First-principles data

1. WBeB [P-6m2], no spin: PBE volume 9.3 Å³/atom
2. F12 Li3 Mn2 Ni1 [I4_1md, #109]: r2SCAN+U volume 10.7 Å³/atom
3. K2SrCdSb2 [Pmc21]: r2SCAN+rVV10 volume 33.1 Å³/atom
4. K1 Li1 Se1 [P4/nmm, #129]: r²SCAN volume 24.4 Å³/atom; vs experimental value: volume 24.62 Å³/atom (diffraction)